When Li2ZnSiS4 (space group I-4) is calculated with HSE, the computed lowest direct bandgap is 4.53 eV.
We ran HSE on Na2MnO3 (space group C2/m) and found that its computed lowest direct bandgap is 3.95 eV.
When Mg2ZnWO6 (space group R3) is calculated with HSE, the computed lowest direct bandgap is 4.73 eV, the density is 6.14 g/cm3 and the E_compound − E_competing phases is 38 meV atom⁻¹.
When CuCSeO3F3 (space group R-3) is calculated with HSE, the computed lowest direct bandgap is 1.45 eV and the computed band gap in the presence of spin-orbit coupling is 1.26 eV.
We ran HSE on Ag2GeS3 (space group P212121) and found that its computed lowest direct bandgap is 2.17 eV and its computed band gap in the presence of spin-orbit coupling is 2.03 eV. Experimentally, Ag2GeS3 (Cmc21) has a smallest direct gap of 2.13 eV (powder, UV-vis diffuse reflectance) and a band gap of 1.98 eV (optical absorption edge).
We ran HSE06+D3 on δ-GaSe and found that its computed lowest direct bandgap is 1.78 eV, its computed band gap in the presence of spin-orbit coupling is 1.68 eV, its density is 5.22 g/cm3 and its E_compound − E_competing phases is -84 meV atom⁻¹. In the lab, GaSe (P63mc) shows a band gap of 2.3 eV (film, 3 layers, 77 K, scanning tunnelling spectroscopy) and a band gap of 3.5 eV (film, 1 layer, 77 K, scanning tunnelling spectroscopy). In the lab, GaSe (hexagonal, layered) shows a density of 5.03 g/cm³.
When InSbTe3 (space group P21/m) is calculated with r2SCAN+rVV10, the computed lowest direct bandgap is 0.28 eV.
We ran HSE on AgZnInSe3 (space group Cm) and found that its computed lowest direct bandgap is 0.95 eV.
When KNa2GdI6 (space group R3) is calculated with HSE, the computed lowest direct bandgap is 4.21 eV and the computed band gap in the presence of spin-orbit coupling is 3.75 eV.
We ran HSE on Sn3WO6 (space group R-3) and found that its computed lowest direct bandgap is 1.65 eV, its computed band gap in the presence of spin-orbit coupling is 1.15 eV, its density is 7.06 g/cm3 and its E_compound − E_competing phases is 141 meV atom⁻¹.
When Cu2InAlS4 (space group I-4) is calculated with HSE06+D3, the computed lowest direct bandgap is 2.26 eV, the computed band gap in the presence of spin-orbit coupling is 2.25 eV, the density is 4.28 g/cm3 and the E_compound − E_competing phases is 2 meV atom⁻¹.
We ran r2SCAN0 on zircon-type HfSiO4 and found that its computed lowest direct bandgap is 8.88 eV, its density is 7.04 g/cm3 and its E_compound − E_competing phases is -44 meV atom⁻¹. In experiments on it, the density is 7 g/cm³ (tetragonal, 298 K).
We ran HSE on SiAs4Se8 (space group P-4) and found that its computed lowest direct bandgap is 2.02 eV.
We ran HSE on AgH7C5O2 (space group P21/c) and found that its computed lowest direct bandgap is 3.98 eV and its computed band gap in the presence of spin-orbit coupling is 3.89 eV.
When CsCrO3Cl (space group Pnma) is calculated with HSE, the computed lowest direct bandgap is 4.37 eV.
When BaNb2O3(PO4)2 (space group R-3m) is calculated with HSE, the computed lowest direct bandgap is 3.51 eV. As measured, it has a band gap of 3.55 eV (powder, UV/Vis spectroscopy).
We ran HSE on BaCdCl4 (space group P4/nbm) and found that its computed lowest direct bandgap is 5.45 eV.
When MgHf(BO3)2 (space group R-3) is calculated with HSE, the computed lowest direct bandgap is 6.97 eV and the computed band gap in the presence of spin-orbit coupling is 6.79 eV.
We ran HSE on InSbTe4 (space group Cmc21) and found that its computed lowest direct bandgap is 0.56 eV and its computed band gap in the presence of spin-orbit coupling is 0.43 eV.
We ran HSE on ScInO3 (space group R3c) and found that its computed lowest direct bandgap is 4.49 eV, its density is 5.67 g/cm3 and its E_compound − E_competing phases is 49 meV atom⁻¹.
We ran HSE on cubic ZrW2O8 (space group P213) and found that its computed lowest direct bandgap is 5.33 eV, its computed band gap in the presence of spin-orbit coupling is 5.23 eV, its density is 5.01 g/cm3 and its E_compound − E_competing phases is 10 meV atom⁻¹. In experiments on ZrW2O8 (P213), the optical gap is 4.0 eV (at an unstated temperature), the band gap is 4.0 eV and the density is 5.0345 g/cm³ (cubic, ordered, 0.3 K).
We ran HSE on Kurrol's salt (NaPO3) (space group P21/c) and found that its computed lowest direct bandgap is 7.15 eV.
When Cu2Ga2TeS3 (space group C2) is calculated with HSE, the computed lowest direct bandgap is 1.81 eV, the computed band gap in the presence of spin-orbit coupling is 1.77 eV, the density is 4.87 g/cm3 and the E_compound − E_competing phases is 40 meV atom⁻¹.
When thortveitite-type In2Ge2O7 (space group C2/m) is calculated with HSE, the computed lowest direct bandgap is 3.89 eV, the computed band gap in the presence of spin-orbit coupling is 3.90 eV, the density is 5.67 g/cm3 and the E_compound − E_competing phases is -27 meV atom⁻¹. Experimentally, In2Ge2O7 (C2/m) has a band gap of 4.43 eV.
We ran HSE on Pr3NSe3 (space group Pnma) (remark: 4f levels left out) and found that its computed lowest direct bandgap is 1.68 eV.
We ran HSE on Sr4Ti3O10 (space group I4/mmm) and found that its computed lowest direct bandgap is 3.73 eV, its density is 5.10 g/cm3 and its E_compound − E_competing phases is -1 meV atom⁻¹.
We ran r2SCAN+U on GdBiCr2O8 (space group Imm2) and found that its computed lowest direct bandgap is 0.37 eV.
When Ag2MgGeS4 (space group I-4) is calculated with HSE, the computed lowest direct bandgap is 2.42 eV and the computed band gap in the presence of spin-orbit coupling is 2.42 eV.
When MgB9N (space group R-3m) is calculated with HSE, the computed lowest direct bandgap is 2.45 eV, the density is 2.62 g/cm3 and the E_compound − E_competing phases is -64 meV atom⁻¹. In experiments on it, the density is 2.57 g/cm³ (trigonal, X-ray density from lattice parameters).
We ran HSE on CuAu-I ordered InGaAs2 (space group P-4m2) and found that its computed lowest direct bandgap is 0.62 eV, its density is 5.42 g/cm3 and its E_compound − E_competing phases is 22 meV atom⁻¹. Measurements on Ga0.5In0.5As (alloy, F-43m) find a band gap of 0.72 eV (polycrystal, 300 K, direct, n = 5e16 to 2.5e18 cm-3, photoconductivity).
We ran HSE on HfSeS (space group P3m1) and found that its computed lowest direct bandgap is 2.46 eV.
We ran HSE on In5SnSb3Te (space group C2221) and found that its computed lowest direct bandgap is 0.36 eV and its computed band gap in the presence of spin-orbit coupling is 0.13 eV.